Simulation summary

We ran LDA on B5P3Sb2 (R3m, no. 160) (keeping the B5P3As2 lattice) (remark: doubtful: the gap is so narrow that the bands may be crossed or inverted) and found that its theoretical E_gap is 0.1 eV.

When half-Heusler YPdBi is calculated with revPBE, the theoretical E_gap is 0.0 eV. As measured, it has a band gap of 0.1 eV (4.6 K, scanning tunnelling spectroscopy).